Calculated properties

In experiments on BaTiO3 (P4mm), the smallest direct gap is 3.13 eV (tetragonal, single crystal, 298 K, from k^2 extrapolation, optical absorption edge). Calculations on tetragonal BaTiO₃ with B3LYP yield a computed smallest direct gap of 4.083 eV. In experiments on PdTe (P63/mmc), the formation enthalpy is -9 kcal/mol (298 K). With DFT-LDA, we obtain for PdTe (space group R3̄m) a formation energy of -0.2 eV/atom. Calculations on ordered Hf₀.₂₅Zr₀.₇₅O₂ (space group P2) with GGA-PBE yield a static dielectric constant of 28. Calculations on In4P2AsSb (space group P-4m2) (+1.5% biaxial strain in the (001) plane) with MACE-MPA-0 (machine-learned potential) yield a lowest optical phonon at the zone centre (negative if imaginary) of 47.98 cm⁻¹. Calculations on Cs₃CdCl₅ (space group I4/mcm) with SevenNet-l3i5+D3(BJ) (machine-learned potential) yield a volume of 36 Å³/atom. With r2SCAN meta-GGA, we obtain for Bi₂RuCoO₆ (space group C2/m) (at 3 GPa) a volume of 12 Å³/atom. Calculations on ordered Ga₀.₅Al₀.₅As (space group P3m1) with PBEsol0 yield a computed band gap of 2.0 eV. Calculations on In₃Al₂BN₆ (space group Cm) with optB88-vdW (remark: doubtful: it includes the strain energy of another functional's geometry) yield a formation energy of -0.5 eV/atom. With r2SCAN meta-GGA, we obtain for MnP₃O₉ (space group Cc) a largest spin moment on one atom of 3.770 μB. With PBEsol+SOC, we obtain for TiMoN₂ (space group P3̄m1) (on the lattice of ZrMoN2) (remark: doubtful) a density of states within about 0.2 eV of the Fermi level of 0.314 states/eV per atom. Calculations on TaNSe (space group P2₁/c) (+1.6% uniaxial strain along [010]) with r2SCAN meta-GGA yield a lattice constant a of 5.426 Å, a lattice constant b of 5.824 Å, a lattice constant c of 5.635 Å, a density of 10.32 g/cm³, a mean distance to the nearest neighbour of 2.241 Å and a shortest distance from Se to its first shell of neighbours of 2.629 Å. Measurements on unstrained Se (P3221) find a smallest direct gap of 1.95 eV (at an unstated temperature). With WC, we obtain for Se (space group P3₁21) (+1% uniaxial strain along [0001]) a computed smallest direct gap of 0.301 eV. With GGA-PBE, we obtain for Ti₃MoRuCo (space group P4mm) (+1% biaxial strain in the (001) plane) a net magnetic moment of 0.1 μB/atom. When CaZrO3 (perovskite, Pnma) is measured, the formation enthalpy is -1766.9 kJ/mol (298.15 K). With r2SCAN meta-GGA, we obtain for cubic CaZrO₃ a formation energy of -3.4 eV/atom. With r2SCAN meta-GGA, we obtain for Ca₂BiNbO₆ (space group I4/m) a computed band gap of 2.3 eV. Experimentally, SrO (Fm-3m) has a band gap of 5.8 eV. Calculations on B1 SrO with GW (G₀W₀@PBEsol) yield a computed band gap of 5.0 eV. Calculations on MgZn₂Te₃ (space group Imm2) (+3% biaxial strain in the (001) plane) with GGA-PBEsol yield a lowest optical phonon at the zone centre (negative if imaginary) of 52.24 cm⁻¹. Calculations on Ti₃Co₃GeSi₂ (space group P6̄2m) (+1.6% biaxial strain in the (0001) plane) with GGA-PBE yield a lattice constant a of 6.147 Å, a lattice constant c of 3.716 Å, a density of 6.134 g/cm³, a mean distance to the nearest neighbour of 2.438 Å, a shortest distance from Ge to its first shell of neighbours of 2.412 Å and a longest distance from Ge to its first shell of neighbours of 2.683 Å. With GGA-PBEsol, we obtain for TaN (space group F4̄3m) (on the lattice of HfN) a mean distance to the nearest neighbour of 2.108 Å and a mean distance from the Ta site to its 4 nearest neighbours of 2.108 Å. With GGA-PBEsol, we obtain for In2Ga2AlAs5 (space group R3m) (R3m order with 21% unlike pairs) an energy relative to the R3m order with 43% unlike pairs of 0.170 meV/atom. With GW (G₀W₀@PBE), we obtain for YAlBN₃ (space group P3m1) a computed band gap of 2.5 eV. Calculations on ordered In₀.₅Al₀.₂₅Ga₀.₂₅N (space group Pm) with r2SCAN meta-GGA yield a computed smallest direct gap of 0.966 eV. Calculations on ordered Hf₀.₅Ti₀.₅N (space group C2/m) with r2SCAN meta-GGA yield a density of states within about 0.2 eV of the Fermi level of 0.312 states/eV per atom. With revPBE+D3(BJ), we obtain for Ga₃As₂Sb (space group Imm2) (-3% biaxial strain in the (100) plane) an energy relative to the unstrained cell of 19.08 meV/atom and a mean in-plane stress, positive in tension of -4.233 GPa.